Computed values

PBEsol gives WMo5N6 [C2/m, monoclinic] (+1% uniaxial strain along [010]) a lattice constant a of 14.67 Å, a lattice constant b of 2.855 Å, a lattice constant c of 5.647 Å, a density of 10.50 g/cm³, a mean distance to the nearest neighbour of 2.154 Å and a shortest distance from W to its first shell of neighbours of 2.148 Å.

PBE gives HgSb4 [P21/c, monoclinic] (remark: without LO-TO splitting) a top optical phonon of 163 cm-1.

PBEsol gives Al3PAs2 [Imm2, orthorhombic] a lattice constant a of 3.966 Å, a lattice constant b of 11.89 Å, a lattice constant c of 5.601 Å, a density of 3.292 g/cm³, a mean distance to the nearest neighbour of 2.400 Å and a shortest distance from Al to its first shell of neighbours of 2.372 Å.

PBE gives BaAg2O2 [P-3m1] (remark: doubtful) a density of states within about 0.2 eV of the Fermi level of 0.047 states/eV per atom.

PBEsol predicts that BaAg2As2 [I4/mmm] has a lattice constant a of 4.487 Å, a lattice constant c of 11.25 Å, a density of 7.374 g/cm³, a mean distance to the nearest neighbour of 2.821 Å, a shortest distance from As to its first shell of neighbours of 2.638 Å and a longest distance from As to its first shell of neighbours of 2.695 Å. As measured, it has a = 4.603, c = 10.867 Å (295 K, diffraction).

PBEsol predicts that LuAuGe [P63mc, hexagonal] has a volume of 19 Å³/atom. As measured, it has a volume of 19.68 Å³/atom (diffraction).

PBE predicts that ScCo3P2 [P6/mmm, hexagonal] (+2.4% shear strain between [1-100] and [0001]) has a density of states within about 0.2 eV of the Fermi level of 0.641 states/eV per atom, a spin polarisation near the Fermi level of 13.10 %, a largest spin moment on one atom of 0.050 μB, an energy relative to the unstrained cell of 2.135 meV/atom and a shear stress of 2.278 GPa.

PBE+D3(BJ) gives ordered W0.5Mo0.5O2 [P-6m2, hexagonal] an energy of formation of -1.9 eV/atom.

HSE06@PBE gives CdAg6Cl8 [I4/mmm, tetragonal] (on the lattice of MgAg6Cl8) a theoretical band gap of 2.5 eV.

Stillinger-Weber (force field) gives Cd4HgS2Te3 [Cm, monoclinic] a shear modulus (Hill average) of 23.16 GPa and a Young's modulus (Hill average) of 60.14 GPa.

PBEsol predicts that LuScO3 [P3m1, trigonal] has a theoretical smallest direct gap of 3.953 eV.

PBEsol gives Ta2O5 [Pmm2, orthorhombic] (-1.2% uniaxial strain along [010]) a theoretical band gap of 2.1 eV. In the lab, Ta2O5 (phase not stated) shows a band gap of 4.0 eV (n-type).

PET-OMat-S (machine-learned potential) gives NbMo [Cmm2, orthorhombic] a volume of 17 Å³/atom.

PET-MAD-S 1.6 (machine-learned potential) gives YPd3Ge [P4mm, tetragonal] (+3% biaxial strain in the (001) plane, other dimensions held) an energy relative to the unstrained cell of 23.15 meV/atom and a mean in-plane stress, positive in tension of 6.313 GPa.

PBE predicts that GeSb2Se2Te2 [R-3m] has a density of states within about 0.2 eV of the Fermi level of 0.418 states/eV per atom.

HSE06 predicts that alpha-quartz GeO2 has a theoretical smallest direct gap of 5.393 eV. As measured, GeO2 (P3121) has a band gap of 6.6 eV (hexagonal, quartz type).

r2SCANh predicts that 51R-SiC (+0.75% uniaxial strain along [0001]) has a theoretical band gap of 2.9 eV. As measured, unstrained SiC (phase not stated) has a band gap of 2.99 eV (indirect).

PBEsol predicts that Hg2AsI [R3m, rhombohedral] (remark: doubtful) has a lattice constant c of 22.86 Å.

GLLB-SC gives Pb3HfZrTiO9 [P3m1] a hole mass (harmonic mean over directions) of 0.849 m_e.

PBE+SOC gives cubic Ag2O [Pn-3m, cubic] a volume of 19 Å³/atom. Measurements on it find a volume of 17.98 Å³/atom (diffraction).

PBEsol predicts that ordered Ge0.5Si0.5O2 [C2/m, monoclinic] (at 6 GPa) has a volume of 8 Å³/atom.

HSE06@PBE predicts that ordered Ga0.75Al0.25N [P3m1, trigonal] (-0.5% biaxial strain in the (10-10) plane) has a theoretical band gap of 3.7 eV. Experiment gives Ga0.75Al0.25N (alloy, P63mc) a band gap of 3.95 eV (film, 106 nm, 300 K, spectroscopic ellipsometry).

revPBE predicts that cubic GaN (+1.5% uniaxial strain along [111], other dimensions held) has an energy relative to the unstrained cell of 2.879 meV/atom and a uniaxial stress, positive in tension of 5.178 GPa.

SevenNet-l3i5 (machine-learned potential) predicts that AuGaAl [F-43m, cubic] has a volume of 19 Å³/atom.